Calculated properties

K₂ThI₂Br₄ (C2/m, no. 12) / HSE06+D3(BJ) / calculated band gap: 4.7 eV
ZrPt₂S₃Se₃ (Cm, no. 8) / HSE06+D3(BJ) / electron effective mass: 0.43 electron masses
Heusler TiCo2Sn (Fm-3m) / MS2 / density of states within about 0.2 eV of the Fermi level: 0.231 states/eV per atom / mean Fermi velocity: 4.503 10⁵ m/s / spin polarisation near the Fermi level: 99.88 % / largest spin moment on one atom: 1.123 μB; vs observed: ordered moment = 1.03 μB (for Co, Moment per Co)
In₂GaAs₃ (P3m1, no. 156) / vdW-DF-cx (remark: doubtful: it includes the strain energy of another functional's geometry) / formation energy: -0.2 eV per atom
Pt₃Pd (Cmmm, no. 65) / GGA-PBEsol / electron-phonon coupling constant λ: 0.431 / electrons' mean free path at 300 K: 6.041 nm
CsLiCdS₂ (P3m1, no. 156) / MS1 / hole mass (harmonic mean over directions): 0.814 m_e
Nb₂Fe (I4/mcm, no. 140) / r2SCAN+SOC / density of states within about 0.2 eV of the Fermi level: 0.958 states/eV per atom
B20 PtAl (P2₁3, no. 198), under biaxial strain of -0.8% in the (111) plane / WC / density of states within about 0.2 eV of the Fermi level: 0.206 states/eV per atom
BaSrAg2Sb2 (P-3m1) / PET-MAD-S 1.6+D3(BJ) (machine-learned potential) / volume: 29 Å³ per atom
Zr₂MoRh (P4/mmm, no. 123) / vdW-DF3-opt1 (remark: doubtful: it includes the strain energy of another functional's geometry) / formation energy: -0.5 eV per atom
LaZrAu₂Ge₂ (P3̄m1, no. 164) / HSE / formation energy: -0.7 eV per atom
Sc₂Zr₂CoNiZn₂ (I4mm, no. 107), at 2 GPa / r²SCAN / lowest optical phonon at the zone centre (negative if imaginary): 79.42 cm⁻¹